Calculated properties

With r2SCAN meta-GGA, we obtain for cubic KHfO3 (potassium hafnium oxide) in Pm-3m, #221 an average surface energy γ_avg of the Wulff particle of 0.40 J/m^2, an area fraction of the dominant facet family in the Wulff shape of 100 %, a Wulff shape flatness of 1, an elongation of the crystal's equilibrium form of 1, an ECS sphericity of 0.90 and a formation energy at a particle size of 5 nm of -2.646 eV atom⁻¹.
Calculations on NaSr4Y(BO3)4 in P2/m with HSE06 hybrid DFT yield a formation energy per atom of -2.90 eV atom⁻¹.
With r2SCAN+rVV10, we obtain for rock-salt magnesium sulphide in Fm-3m, #225 an average volume per atom of 17.4 A^3/atom. Measurements on MgS (Fm-3m) find a volume of 17.61 Å³/atom (diffraction).
Calculations on Cu_i in monoclinic Mg6Ti9N16 (magnesium titanium nitride) in P2/m, #10 with r2SCAN meta-GGA (remark: may include the filling of a band) yield an interstitial copper binding energy of 0.24 eV.